Simulation summary

Crystal  Symmetry  Functional  Volume [A^3/atom]  measured
Zr2Sc2Se3S3  Pm, monoclinic  DFT-PBEsol  22.1  -
Ti3Ir3Si2Ge  P-6  PET-MAD-S 1.6 (machine-learned potential)  14.6  -
Nb10CuRh  C2/m  GAM  17.5  -
BiZnTi  I4/mmm, tetragonal  DFT-PBEsol  19.8  -
In6N5As  P31m  DFT-r2SCAN  17.3  -
RbAu2PSe4  I222  DFT-HSE06  30.9  -
B2 ScAl  Pm-3m  DFT-PBEsol  18.7  -
Cs2TlCl5  I4mm  DFT-PBEsol  35.6  Cs2TlCl5 (Pnma): volume = 32.49 Å³/atom (diffraction)
Zr4N3  I4/mmm  DFT-PBEsol  13.5  -
K2Cd3SnP4  Cm  PET-MAD-S 1.6+D3(BJ) (machine-learned potential)  25.3  -
CoI2O6  P21  PET-OMat-S (machine-learned potential)  15.5  -
CuAgSb  P4/nmm, tetragonal  PET-OMat-S (machine-learned potential)  19.1  -